Computed values

1. LaRhH5 in Immm: r2SCAN+rVV10 volume 9.6 Å³ per atom
2. BaZnO2 in Pnma, no spin: r²SCAN volume 15.8 Å³ per atom [observed: BaZnO2 (P3121): volume 17.00 Å³/atom (diffraction)]
3. Y20Al19B18 in #150: r²SCAN volume 16.9 Å³ per atom
4. CdGeN2 in #122: r²SCAN volume 13.1 Å³ per atom
5. TcPdAl2 in #225: GGA-PBE volume 14.1 Å³ per atom
6. CsCu2Ti2Te8 in #8: r2SCAN+rVV10 volume 30.6 Å³ per atom
7. CsInCl2F2 in #123: r²SCAN volume 25.5 Å³ per atom
8. Na3YBi2 in P-3m1: r2SCAN+rVV10 volume 27.5 Å³ per atom
9. CsTlGe2I6 in #146: r2SCAN+rVV10 volume 41.1 Å³ per atom
10. La2Cu in #140: r²SCAN volume 28.9 Å³ per atom
11. Li3CuCl4 in Pm-3m: r2SCAN+rVV10 volume 16.3 Å³ per atom
12. NiAlSi in #129: r²SCAN volume 13.8 Å³ per atom
13. Hg(NH2)Br in Pmma: r2SCAN+D4 volume 16.6 Å³ per atom
14. Cs4MgGe3Cl12 in #160: r2SCAN+rVV10 volume 28.9 Å³ per atom
15. As2Te in #164, non-spin-polarized: r2SCAN+D4 volume 23.3 Å³ per atom
16. MgSnN2 in Pmc21: HSE volume 13.8 Å³ per atom
17. K2GeAs2 in #72: r2SCAN+rVV10 volume 30.2 Å³ per atom [observed: volume 30.58 Å³/atom (diffraction)]
18. LiSrIn4 in Cmcm: r²SCAN volume 25.5 Å³ per atom
19. LiCu3O2 in R-3m: HSE volume 12.8 Å³ per atom
20. SnVS2 in #187: r2SCAN+rVV10 volume 19.2 Å³ per atom
21. LuHfN2 in #141: r²SCAN volume 12.3 Å³ per atom
22. SrPtSb in #187: r2SCAN+rVV10 volume 26.5 Å³ per atom
23. Pb2IBr2Cl in #26: r2SCAN+rVV10 volume 30.1 Å³ per atom
24. K2LuInSe4 in #166: r²SCAN volume 27.6 Å³ per atom
25. K2NaBAs2 in #71: r2SCAN+rVV10 volume 29.2 Å³ per atom
26. (H3O)LiSO4 in #146: GGA-PBEsol volume 12.1 Å³ per atom
27. Ca2La3Ge3 in P63/mcm: r²SCAN volume 29.4 Å³ per atom
28. AuCrGeS4 in #10: r²SCAN volume 21.5 Å³ per atom
29. NbPdAu in #44: GGA-PBEsol volume 16.0 Å³ per atom
30. BaPt2Cd4 in #136: r²SCAN volume 22.7 Å³ per atom [observed: volume 22.34 Å³/atom (293 K, diffraction)]
31. TiSnSb in Fddd: r²SCAN volume 21.8 Å³ per atom [observed: volume 21.56 Å³/atom (diffraction)]
32. Ag10Te4Br3 in Cmcm: r²SCAN volume 24.9 Å³ per atom [observed: volume 24.45 Å³/atom (293 K, diffraction)]